Calculated properties

- SrSiN₂ (space group P2₁/c): the Bethe-Salpeter equation for an X-ray absorption spectrum (on r2SCAN's bands) (remark: at one of N's 2 sites) cross-section at the first peak of the N K edge by the Bethe-Salpeter equation 1.52 Mb
- AgGaSnS4 (space group I-4): HSE calculated least direct gap 1.94 eV
- MoSc₃N₄ (space group P2/c): Meep, on r2SCAN with the gap of HSE06 wire-grid extinction ratio at 193 nm 32.2 dB, wire-grid transmittance at 193 nm 25 %
- Hf5Al3C (space group P63/mcm), (21-32) surface: r²SCAN surface energy 2.14 J/m2
- ordered ZnTe₀.₈S₀.₂ (space group I-4), temperature: 900, bands: hse06, carriers: electrons, doping: 19: perturbation theory (r2SCAN) electronic permittivity, as AMSET was given it 7.5
- disodium metasilicate (Na₂SiO₃) (space group Cmc2₁): HSE calculated least direct gap 6.16 eV
- vanadium(IV) oxyfluoride (VOF₂) (space group Cc): HSE free path beyond which half of the heat is carried at 300 K by the Boltzmann equation in HSE06 7.5 nm, share of the heat-carrying phonons' scattering that is by four-phonon collisions at 300 K by the Boltzmann equation in HSE06 13.6 %
- Bi₄Au₄Cs (space group P4₂/nmc): r2SCAN+rVV10 magnetic moment 0.00 μB/atom
- SrLaO₄ (space group Cm): r²SCAN (remark: the magnetic order is undecided) largest atomic moment 0.31 μB, magnetisation 0.12 T, lead of parallel spins over the best other order 0.0 meV per magnetic atom
- In₃AuO₆ (space group C2/m): HSE calculated band gap 2.44 eV
- Cr₂O₅P (space group C2/c): Boltzmann equation in r2SCAN+U (remark: without scattering by spins) ratio of the best direction's lattice thermal conductivity to the worst's at 300 K by the Boltzmann equation in r2SCAN+U 1.86, lattice thermal conductivity in its worst direction at 300 K by the Boltzmann equation in r2SCAN+U 5.13 W/(m K), mean lattice thermal conductivity in r2SCAN+U at 300 K 6.79 W/(m K)
- coesite (silicon(IV) oxide), (13-1) facet: r2SCAN+rVV10 surface energy 2.23 J/m2 [measured: SiO2 (amorphous): mean surface energy 0.26 J/m² (296 K, total surface energy, anhydrous, heat of solution)]
- M6C-type Fe₃W₃C: r²SCAN shear modulus 132 GPa, Young's modulus 339 GPa
- Y₂BaSi₃O₁₀ (space group P2₁/m): r²SCAN volume 13.6 Å³/atom [measured: volume 13.51 Å³/atom (293 K, diffraction)]
- InZnGeAs₃ (space group Cm): r2SCAN+rVV10 volume 24.1 Å³/atom
- Au₃La₃Sb₄ (space group I-43d): AMSET without the carriers' screening of phonons (r2SCAN's bands fitted to HSE06's, with spin-orbit coupling) mobility of electrons at 600 K by AMSET 188 cm²/(V s), peak power factor with electrons at 600 K by AMSET 68.5 μW/(cm K²), Seebeck coefficient with 10¹⁹ electrons per cm³ at 600 K by AMSET -326 μV/K, peak figure of merit with electrons at 600 K for an assumed lattice 1.31, mobility of electrons at 600 K by AMSET along the second-best axis 188 cm²/(V s), rate at which polar phonons scatter electrons in the pure crystal at 600 K 26.3 per ps
- defect chalcopyrite zinc gallium telluride, temperature: 300: r²SCAN lattice thermal conductivity in its best direction at 300 K by the Boltzmann equation in r2SCAN 6.19 W/(m K), mean lattice thermal conductivity with one isotope of each element at 300 K by the Boltzmann equation in r2SCAN 5.71 W/(m K), share of the heat-carrying phonons' scattering that is by four-phonon collisions at 300 K by the Boltzmann equation in r2SCAN 8.3 %, free path beyond which half of the heat is carried at 300 K by the Boltzmann equation in r2SCAN 92.3 nm, lattice thermal conductivity along a at 300 K by the Boltzmann equation in r2SCAN 5.27 W/(m K), lattice thermal conductivity along b at 300 K by the Boltzmann equation in r2SCAN 5.27 W/(m K)
- double perovskite MoMnBa₂O₆: r2SCAN+U with independent particles and r2SCAN+U's gap, at long wavelengths long-wave birefringence by independent particles 0.000, long-wave refractive index by independent particles 2.37
- Ti2TaCo (space group P4/mmm): r2SCAN+rVV10 volume 15.3 Å³/atom
- wollastonite (CaSiO3) (space group P-1): r²SCAN lattice thermal conductivity in r2SCAN at 300 K in the best direction 5.74 W/(m K)
- BaMnTeO6 (space group P312), double counting: following, kelvin: 600, wavelength: 200: r2SCAN+DMFT at 600 K with no U on the anions, paramagnetic, at long wavelengths long-wave refractive index by DMFT 2.07
- SnHf₃O₈ (space group P2): r²SCAN lattice thermal conductivity along a at 300 K by the Boltzmann equation in r2SCAN 13.00 W/(m K), lattice thermal conductivity along b at 300 K by the Boltzmann equation in r2SCAN 8.48 W/(m K), lattice thermal conductivity along c at 300 K by the Boltzmann equation in r2SCAN 12.72 W/(m K), free path beyond which half of the heat is carried at 300 K by the Boltzmann equation in r2SCAN 58.5 nm, mean lattice thermal conductivity with one isotope of each element at 300 K by the Boltzmann equation in r2SCAN 11.48 W/(m K), share of the heat-carrying phonons' scattering that is by four-phonon collisions at 300 K by the Boltzmann equation in r2SCAN 3.0 %
- PdSr₂O₃ (space group C2/c), temperature: 300: r²SCAN lattice thermal conductivity along c at 300 K by the Boltzmann equation in r2SCAN 2.28 W/(m K)
- Sn₂Te₅ (space group R-3m): r²SCAN shear modulus 16 GPa, Young's modulus 44 GPa